DFT results

[MACE-MPA-0 (machine-learned potential)] Au₄TeSe₅ (space group I4/m, #87): volume = 22 Å3/atom
[r2SCAN] CdHg4SeTe4 (space group Imm2): volume = 34 Å3/atom
[PBEsol+D3] CdZnO₂ (space group P3m1, #156): volume = 14 Å3/atom
[PBEsol] Zn6SSe2Te3 (space group Pm), +1.5% biaxial strain in the (001) plane: volume = 25 Å3/atom
[r2SCAN] CaAuBi (space group P6₃/mmc, #194), at 8 GPa: volume = 24 Å3/atom [experimental value: CaAuBi (F-43m) at ambient pressure: volume = 26.80 Å³/atom (diffraction)]
[MACE-MPA-0 (machine-learned potential)] W3Mo4 (space group Fmm2), at 2 GPa: volume = 16 Å3/atom
[GAM] MgHgPb₂As₄ (space group I4̄, #82): volume = 33 Å3/atom
[r2SCAN] BaAlCuTe2Se (space group Cmc21): volume = 28 Å3/atom
[MACE-MPA-0 (machine-learned potential)] Ru7Rh2Ni (space group P3m1), -4.5% biaxial strain in the (0001) plane: volume = 13 Å3/atom
[rMS-RPBEl] CsInSe (space group P4/nmm, #129): volume = 41 Å3/atom
[r2SCAN+D3(BJ)] gamma-GaSe, +0.5% uniaxial strain along [11-20]: volume = 25 Å3/atom [experimental value: unstrained GaSe (P63/mmc): volume = 24.13 Å³/atom (diffraction)]
[r2SCAN] Cs₂Cu₂HfSe₄ (space group C222, #21): volume = 29 Å3/atom
[LDA] Cd₂HgZnS₄ (space group Pm, #6): volume = 23 Å3/atom
[MACE-MPA-0 (machine-learned potential)] Ca3Sc3Ge2TaO14 (space group P321): volume = 14 Å3/atom
[LDA] Ni₂CuSb (space group P4/mmm, #123): volume = 12 Å3/atom
[PET-OMAD-S (machine-learned potential)] RbKCu₂C₄ (space group P4̄m2, #115), at 4 GPa: volume = 19 Å3/atom